Simulation summary

Calculations on rhombohedral lanthanum aluminium oxide (space group R-3c) ([1-100] axis strained uniaxially by +2.4%) with HSE06@PBE yield a calculated bandgap of 5.29 eV. Measurements on unstrained LaAlO3 (R-3c) find a band gap of 5.6 eV (single crystal, optical measurement).

With GGA-PBE, we obtain for Cu2CoGa (space group Fm-3m) a near-Fermi-level density of states (DOS, window half-width ≈ 0.2 eV) of 0.750 states/eV per atom, an average vF of 3.828 10⁵ m/s, a spin polarisation of the electronic states near the Fermi level of -36.29 % and a largest single-site spin moment (m_max) of 0.658 μB.

Calculations on rhombohedral Bi3SbSe3Te3 (space group R3m) with PBE+D3(BJ) yield a lowest optical-branch frequency at the BZ center (negative for an imaginary mode) of 21.04 cm^-1.

With PET-OMAD-S (machine-learned potential), we obtain for TeP2 (space group P63/mmc) (remark: doubtful: it relaxed to a cell whose proportions differ from the given one's by over 8%) a lowest optical-branch frequency at the BZ center (negative for an imaginary mode) of -39.45 cm^-1.

Calculations on monoclinic YInAl2N4 (space group P2/m) with GGA-PBEsol yield a harmonic mean of the directional hole effective masses of 0.577 m₀, a G_Hill of 123.8 GPa, a Young's modulus (Voigt–Reuss–Hill average) of 309.2 GPa, a Poisson's ratio (Voigt–Reuss–Hill average) of 0.248 and a polycrystalline longitudinal sound velocity of 7.842 km s⁻¹.

With LDA, we obtain for a sheet of ScTeCl a lowest optical-branch frequency at the BZ center (negative for an imaginary mode) of 32.07 cm^-1.

With GGA-PBE, we obtain for rhombohedral In2GaAlO6 (space group R3) (under biaxial strain of +1.6% in the (0001) plane) a me* of 0.20 m₀.

Calculations on CuPt-ordered In0.5Al0.5P (under biaxial strain of -3.6% in the (0001) plane) with PW91 yield a harmonic mean of the directional hole effective masses of 0.280 m₀.

With PBE+D3(BJ), we obtain for rock-salt lanthanum mononitride a calculated bandgap of 0.00 eV.

Calculations on trigonal ordered Ga0.5Al0.5Sb (space group P3m1) with GLLB-SC yield a me* of 0.06 m₀.

Calculations on tetragonal CdSnS2 (space group I4/mcm) with WC yield a near-Fermi-level density of states (DOS, window half-width ≈ 0.4 eV) of 0.340 states/eV per atom.

Calculations on rhombohedral InGaO3 (space group R3c) with PBE+D3(BJ) yield a calculated Eg^dir of 1.847 eV. When InGaO3 (β-Ga2O3 type, C2/m) is measured, the band gap is 3.3 eV (approximate).

With LDA, we obtain for rhombohedral ordered WSe0.25S1.75 (space group R3m) (under biaxial strain of +0.5% in the (0001) plane) an average volume per atom of 17.6 Å3/atom.

With GGA-PBE, we obtain for GdCuAl (space group P63/mmc) a density of 6.719 g/cm3, an average nearest-neighbor distance of 2.757 Å, a length of lattice vector a of 4.453 Å, a lattice parameter c of 7.133 Å and an average Al-site bond length (3 nearest neighbors) of 2.571 Å.

With LDA, we obtain for monoclinic Pt4B3 (space group C2/c) (at the lattice parameters of Ni4B3) a calculated bandgap of 0.00 eV.

With PET-OMat-S (machine-learned potential), we obtain for tetragonal CdCuO2 (space group P-4m2) an elastic tensor component C44 of 18.26 GPa, a Poisson's ratio (Voigt–Reuss–Hill average) of 0.371, a polycrystalline longitudinal sound velocity of 4.592 km s⁻¹, a polycrystalline transverse sound velocity of 2.078 km s⁻¹ and a Debye temperature from elastic wave velocities of 301.4 K.